First-principles data

rock-salt CaTe (space group Fm-3m) by GGA-PBEsol => volume 31.3 Å³ per atom [lab value: volume 31.93 Å³/atom (diffraction)]